| crystal | symmetry | case | functional | remark | result | lab value |
|---|---|---|---|---|---|---|
| tetragonal ThTcRuP2 | P4/nmm | - | DFT-r2SCAN | - | crystal density 9.72 g/cm³; energy relative to the most stable decomposition products 45 meV/atom; cohesive energy per atom 6.07 eV per atom; DOS at the Fermi level 0.56 per eV per atom | - |
| orthorhombic NbO2Br (niobium dioxide bromide) | Pnma | (100) facet | HSE06, with the vacuum from r²SCAN+rVV10 | - | IP_HSE06 7.89 eV; EA (HSE06) 5.17 eV | - |
| 1% tensile-strained H/Si1Ge2Si1/methyl film with a sheet electron concentration of 19×10¹² cm⁻² | - | - | VASP (PBE, rigid bands) | - | energy-gap Stark shift -17 meV; applied gate voltage 2.59 V; capacitance-equivalent oxide thickness 1.76 nm | - |
| ScOI | R-3m | - | HSE06+D3 | - | net spin moment 0.00 μ_B/atom | - |
| Cu deposited at 470 K and 0.65 ML/s on Pd(100) under −2% strain | - | - | VASP (PBE) | - | terrace migration energy Em 0.631 eV; Ea for step descent 0.490 eV; log10 of the number of islands per cm² 12.15; fraction of the seed layer still exposed at 1 ML 0.776 %; atoms entering the seed layer via the exchange mechanism 0.2 % | - |
| Ni4Ga5Sb | P3m1 | - | DFT-r2SCAN | - | net spin moment 0.00 μ_B/atom | - |
| cubic SrPt | Pm-3m | - | the learned potential PET-MAD, at its own relaxed structure and not DFT's | - | V0 (MLIP-relaxed structure) 24.46 Å^3/atom; MLFF-predicted E_form after MLFF relaxation -0.788 eV per atom; ML-potential decomposition energy (negative if stable, all structures relaxed with the same potential) 101 meV/atom | - |
| 10^19.15 cm⁻³ Zn-doped GaAs from growth at 950 °C and anion share 0.5 | - | - | HSE (33% exact exchange) defect energies in mass action | in holes, at the solubility limit | log₁₀ of the upper limit on doping in cm⁻³ 20.15 | - |
| perovskite sodium antimonate | Pnma | - | DFT-r2SCAN | - | calculated direct band gap 2.12 eV | NaSbO3 (ilmenite, R-3): band gap 3.6 eV |
| MgO: MgO with 1 B and 2 H added, and 1 Mg removed, in charge state +1, structure 4b32b8 | - | - | Our DFT code (PBEsol) | - | E_rel (start = 0) -1.81 eV | - |
| tetragonal SrRh2Ge2(001) surface | I4/mmm | another cut | DFT-r2SCAN | - | surface energy σ 1.02 J m-2 | - |
| cubic CuI (copper(I) iodide) | F-43m | - | DFT-r2SCAN | - | mean atomic volume 27.0 Å^3/atom | CuI (P63mc): volume 28.51 Å³/atom (diffraction) |
| trigonal PbBr2 (lead bromide) | P-3m1 | (0001) facet | r²SCAN+rVV10 | - | IP 7.15 eV | - |
| Al-doped 4H-SiC (10^19.5 cm⁻³) grown at 1600 °C with an anion share of 0.7 | - | - | Our DFT code (r²SCAN) | - | base-10 logarithm of the hole concentration per cm³ 18.75; log10 of the compensating charge concentration in cm⁻³ 14; log10 of the solubility limit in cm⁻³ 20.01; supersaturation of the dopant -0.367 eV | - |
| tetragonal ZnBeTe2 | P-4m2 | - | DFT-r2SCAN | - | E_form -0.50 eV per atom | - |
| H\|Si2Ge1\|H at +2.1% strain with 25×10¹² holes per cm² | - | - | VASP (PBE, rigid bands) | - | energy-gap Stark shift -96 meV | - |
| Y3Si5 on Si, Sc first, 1/3 Ga in plane 1, doped to 2.5 × 10²⁰ cm⁻³ | - | - | DFT-PBEsol | - | work per unit area to separate the interface into two free surfaces 2.84 J m-2 | - |
| orthorhombic CsNiAs | Pnma | - | DFT-r2SCAN | - | calculated energy gap 0.00 eV | - |
| 10^20.6 cm⁻³ Nb-doped WSe2 from growth at 1100 °C and anion share 0 | - | - | Our DFT code (r²SCAN) | in holes, at the solubility limit | log₁₀ of the upper limit on doping in cm⁻³ 21.00 | - |
| Pt–GaP(110) junction with 2 ML of AlP inserted at the interface | - | - | Our DFT code (r²SCAN) | - | n-type Schottky barrier height 1.48 eV | - |
| tetragonal BaCu2SeS | I4mm | - | r²SCAN+rVV10 | - | E_form -1.08 eV per atom | - |
| cubic KHF2 (potassium bifluoride) | Pa-3 | - | r²SCAN+rVV10 | - | crystal density 2.13 g/cm³; energy relative to the most stable decomposition products 28 meV/atom; cohesive energy per atom 3.69 eV per atom | KHF2 (I4/mcm): density 2.37 g/cm³ |
| 10^19.6 cm⁻³ Be-doped BP from growth at 1100 °C and anion share 0 | - | - | HSE (25% exact exchange, 33% in cubic BN) | - | acceptor ionisation energy 0.0820 eV | - |
| HfO2: polar orthorhombic HfO2 with 1 O, 1 Y and 2 H added, and 1 Hf removed, in charge state +1, structure d39a9a | - | - | DFT-r2SCAN | - | E_rel (start = 0) -0.67 eV | - |